Simulation summary

Formula & Symmetry & Case & Method & Remark & Result & expt. \\
\hline
rhombohedral Nb2V3Fe & R-3m, rhombohedral & +3% biaxial strain in the (0001) plane, other dimensions held & SCAN & - & N(E) within ~0.2 eV of E_F 0.862 states/eV per atom & - \\
tetragonal BaAl2Si2 & I4/mmm, tetragonal & - & HSE06 & - & N(E) within ~0.2 eV of E_F 0.204 states/eV per atom & - \\
ScInSb2Te6 & Imm2 & - & r2SCAN & doubtful & N(E) within ~0.2 eV of E_F 0.346 states/eV per atom & - \\
cubic Mn3Cu & Pm-3m, cubic & - & optB88-vdW & - & N(E) within ~0.2 eV of E_F 1.482 states/eV per atom; average v_F 2.431 10⁵ m/s; spin polarization around the Fermi energy 29.60 %; maximum local spin moment 0.381 μB & - \\
In & I4/mmm & - & vdW-DF2 & - & N(E) within ~0.2 eV of E_F 0.661 states/eV per atom; average v_F 10.65 10⁵ m/s; direction-averaged Drude plasma frequency 7.963 eV; in-plane Drude plasma frequency 8.254 eV; c-axis Drude plasma frequency 7.345 eV; ρ_0λ averaged over transport directions 9.083 10⁻¹⁶ Ω m² & plasma energy = 10.9 eV (unrestricted Drude plus two-Lorentz fit) \\
tetragonal Pt5InP & P4/mmm, tetragonal & - & HSE06 & - & N(E) within ~0.2 eV of E_F 0.131 states/eV per atom & - \\
orthorhombic VNbSiGe & Pmm2, orthorhombic & on the lattice of TiNbSiGe & HSE03 & - & N(E) within ~0.2 eV of E_F 0.519 states/eV per atom; average v_F 5.580 10⁵ m/s & - \\
tetragonal Sc3CoIn2 & P4/mmm, tetragonal & -1.2% biaxial strain in the (110) plane & PBEsol+SOC & doubtful & N(E) within ~0.2 eV of E_F 0.513 states/eV per atom & - \\